DFT results

Formula; Symmetry; Case; Method; Calculated E_g [eV]; experiment
SrTh₄O₉; I-4; -; HSE06; 4.7; -
RbCu₂Br₃; Cmcm; -; HSE06; 3.4; -
CeMgRu₂B₈; Amm2; -; r²SCAN; 0.0; -
ThSnI₆; P-31c; -; r²SCAN; 2.2; -
KNbMoO₆; Cm; -; r²SCAN; 1.3; -
TlLuS2; R3m; -; HSE06; 1.8; -
TaMoO₄; I4₁md; -; r²SCAN; 0.6; -
Na₃PtSb; P2₁3; -; HSE06; 0.0; -
Ba₃MgMn₂O₆; C2; -; HSE06; 2.5; -
Rb₂Pd₃S₄; Fmmm; -; GGA-PBE; 1.2; -
PtRhO4; P21/c; -; r²SCAN; 0.0; -
K2LiScSb2; P-4m2; -; HSE06; 1.9; -
K₂PdI₆; Fm-3m; start: HSE06; GW (G₀W₀@HSE06); 1.0; -
Cu₂GaAlTe₄; I-4; -; r²SCAN+rVV10; 1.0; Cu2GaAlTe4 (alloy, I-42d): band gap = 1.42 eV (nanostructure)
Rb₂MnCl₄; I4/mmm; -; r²SCAN+rVV10; 3.6; -
RaThBr₆; P-1; -; HSE06; 4.5; -
SiH3I; P21/c; -; HSE06; 5.1; -
NaAl(CO3)2; R-3; -; HSE06; 6.9; -
PtO; P42/mmc; -; r²SCAN; 0.0; PtO (phase not stated): band gap = 1.3 eV (anodic passive film on the metal)
Pd₃S₄Cl₂; C2/m; -; HSE06; 1.2; -
LiV₄O₈; P1; -; HSE06; 1.6; -
NaO₂; Immm; -; HSE06; 1.5; -
TiNb₂Os₃; P4/mmm; -; r²SCAN; 0.0; -
Ca2Mn3O8; C2/m; -; r²SCAN+rVV10; 2.1; -